Q: What does PBEsol give for K2NiF4-type C2S ((110) in-plane biaxial strain of +1%)?
A: The lowest optical phonon at the zone centre (negative if imaginary) is 181.0 cm⁻¹, the mean electronic relative permittivity is 3.789 and the long-wavelength refractive index (mean over directions) is 1.947.
In the lab, unstrained Ca2SiO4 (β (larnite), P21/c) shows a refractive index of 1.715 (at 589 nm).

Task: estimate the r2SCAN result for tetragonal zirconium dioxide (3 GPa).
Answer: lowest optical phonon at the zone centre (negative if imaginary) 121.1 cm⁻¹, mean electronic relative permittivity 5.092, long-wavelength refractive index (mean over directions) 2.256 and birefringence (extraordinary less ordinary index) -0.119
Experiment gives ZrO2 (baddeleyite, P21/c) at ambient pressure a size of the birefringence of 0.07 (greatest minus least index). Experiment gives ZrO2 (tetragonal, P42/nmc) a refractive index of 2.05 (film, visible region, approximate). Experiment gives ZrO2 (tetragonal, P42/nmc) at ambient pressure an electronic permittivity of 4.9 (orientation average).

Task: estimate the PBE result for Ta2AuAg (Pmmm).
Answer: formation energy 0.16 eV per atom

Q: What does PBE give for ZnTiCTe (R3m)?
A: The shear modulus (Hill average) is 18.03 GPa, the Young's modulus (Hill average) is 47.77 GPa, the elastic constant C11 is 89.25 GPa, the elastic constant C12 is 19.63 GPa, the elastic constant C13 is 23.24 GPa and the elastic constant C33 is 98.44 GPa.

Q: What does LAK give for VWO4 (Cmmm) (at 5 GPa)?
A: The density of states within about 0.2 eV of the Fermi level is 0.209 states/eV per atom, the spin polarisation near the Fermi level is 72.34 % and the largest spin moment on one atom is 1.663 μB.

Task: estimate the HSE06 result for chalcopyrite lithium indium telluride.
Answer: calculated band gap 2.14 eV
In experiments on it, the band gap is 1.46 eV (chalcopyrite).

Q: What does PBE give for ordered In0.6Ga0.2Al0.2Sb (Cm)?
A: The formation energy is -0.13 eV per atom.

Q: What does PBE give for Y2CO (R-3m)?
A: The formation energy is -1.76 eV per atom.

Q: What does PBEsol give for Al2PSb (R3m)?
A: The volume is 24.5 Å³ per atom.

Q: What does optB86b-vdW give for Sb2S3 (Pnma)?
A: The calculated band gap is 1.19 eV.
Experimentally, it has a band gap of 1.7 eV (0 K).

Q: What does LDA give for the cobalt manganese phosphide CoMnP (P-62m) (+1.5% [1-100] uniaxial strain)?
A: The net magnetic moment is 0.91 μB per atom.
In experiments on unstrained CoMnP (Pnma), the saturation moment per atom is 1.01 μB (powder, magnetization).

Q: What does PBEsol give for the cobalt nickel boride Co3Ni5B4 (Amm2) (-3% (001) biaxial strain, out-of-plane dimension fixed)?
A: The net magnetic moment is 0.12 μB per atom.

Task: estimate the r2SCAN result for the barium bismuth tantalum oxide Ba2BiTaO6 (R-3) ((0001) in-plane biaxial strain of -0.8%).
Answer: energy relative to the unstrained cell 1.480 meV/atom and mean in-plane stress, positive in tension -1.906 GPa

Q: What does PBE+D3(BJ) give for MgSO4 (Cmcm) (remark: doubtful)?
A: The hole mass (harmonic mean over directions) is 1.887 m_e.

Q: What does HSE06@PBE give for ferroelectric lithium tantalate ((11-20) in-plane biaxial strain of -2.4%)?
A: The calculated band gap is 5.86 eV.
When unstrained LiTaO3 (R3c) is measured, the band gap is 4.8 eV (powder, UV-vis diffuse reflectance).

Q: What does MACE-MPA-0 (machine-learned potential) give for ordered GaP0.5As0.25Sb0.25 (R3m) (in the unit cell of In4P2AsSb)?
A: The lowest optical phonon at the zone centre (negative if imaginary) is 43.83 cm⁻¹.

Q: What does PBE give for silicon dioxide (Pna21) ((001) in-plane biaxial strain of +3%)?
A: The energy relative to the unstrained cell is 4.278 meV/atom and the mean in-plane stress, positive in tension is 1.589 GPa.

Q: What does PBEsol give for a nanosheet of NiClI (ε_biax = -1.2% in plane)?
A: The mean distance to the nearest neighbour is 2.483 Å, the height between the outermost atoms is 2.798 Å, the shortest distance from Cl to its first shell of neighbours is 2.410 Å and the longest distance from Cl to its first shell of neighbours is 2.410 Å.

Task: estimate the AM05+U result for YCuOS (Pmm2) (20 GPa).
Answer: volume 14.3 Å³ per atom

Task: estimate the r2SCAN result for stannic oxide (I4/m) (remark: doubtful: it includes the strain energy of another functional's geometry).
Answer: formation energy -1.56 eV per atom
In experiments on SnO2 (rutile, P42/mnm), the formation enthalpy is -138.8 kcal/mol.

Q: What does r2SCAN give for the magnesium lanthanum tungsten oxide MgLa2WO6 (R-3) ((11-20) in-plane biaxial strain of +2.4%)?
A: The lattice constant c is 13.18 Å, the density is 7.562 g/cm³, the mean distance to the nearest neighbour is 2.106 Å, the shortest distance from Mg to its first shell of neighbours is 2.066 Å, the longest distance from Mg to its first shell of neighbours is 2.107 Å and the strain normal to the (11-20) plane is -2.127 %.

Q: What does PW91 give for Hg2ZnTe3 (C2)?
A: The calculated band gap is 0.25 eV.

Q: What does EAM (force field) give for intermetallic Fe6CoPt (P4/mmm) (remark: without LO-TO splitting)?
A: The highest zone-center phonon frequency is 325 cm⁻¹.

Q: What does PBEsol give for the platinum palladium nickel silicide PtPd2NiSi4 (Pm) (+3% [010] uniaxial strain)?
A: The calculated band gap is 0.00 eV.

Q: What does PBEsol give for CdZnGe2O6 (R3) (on the lattice of CdZnHf2O6) (remark: doubtful: the cells may differ in a second way, such as a distortion that only some of them made, so their differences needn't come from the stated change)?
A: The lowest optical phonon at the zone centre (negative if imaginary) is 72.78 cm⁻¹.

Q: What does HSE06 give for BiAuH2F2 (R3m) (remark: doubtful: the step to a band edge, which was taken from another method's bands, may not hold here)?
A: The calculated band gap is 0.00 eV.

Q: What does LAK give for a nanosheet of ordered InTe0.25Se0.625S0.125?
A: The calculated smallest direct gap is 2.261 eV.

Task: estimate the PBEsol result for rhenium trioxide (P6322).
Answer: density 8.620 g/cm³, mean distance to the nearest neighbour 1.886 Å, lattice constant a 4.844 Å, lattice constant c 4.441 Å and shortest distance from Re to another atom 1.886 Å
Experiment gives it a = 4.848, c = 4.48 Å. Experiment gives ReO3 (Pm-3m) a density of 7.43 g/cm³.

Q: What does PBE+U give for the strontium vanadium indium oxide Sr5V2InO10 (I4/mmm)?
A: The formation energy is -2.80 eV per atom.

Q: What does r2SCAN give for the zirconium tantalum carbide ZrTa3C4 (C2/m) (+1% (001) biaxial strain, out-of-plane dimension fixed)?
A: The mean distance to the nearest neighbour is 2.247 Å, the shortest distance from C to its first shell of neighbours is 2.224 Å and the longest distance from C to its first shell of neighbours is 2.324 Å.

Q: What does PBEsol give for BiCuCoSn (P3m1)?
A: The volume is 18.3 Å³ per atom.

Task: estimate the optB88-vdW result for Sn2AsF (Pmn21) (in the unit cell of Sn2PF).
Answer: calculated band gap 0.31 eV